Benchmark for Fe5B2P (I4/mcm)

### Net moment
| source | value | notes |
|---|---|---|
| LDA | 0.828 μB/atom | calculated |
| GGA-PBEsol | 0.96 μB/atom | calculated |
| r²SCAN | 1.389 μB/atom | calculated |
| rev-vdW-DF2 | 0.932 μB/atom | calculated |
| LAK | 1.432 μB/atom | calculated |
| GGA-PBE | 1.062 μB/atom | calculated |
| measured | 1.075 μB | saturation moment per atom, tetragonal Cr5B3-type, single crystal, magnetisation |
| measured | 1.07 μB/atom | with about 12% of the phosphorus replaced by boron, at 2 K, by magnetometry, on a single crystal |
| measured | 1 μB | saturation moment per atom, tetragonal Cr5B3 type, ceramic, 5 K, SQUID magnetometry |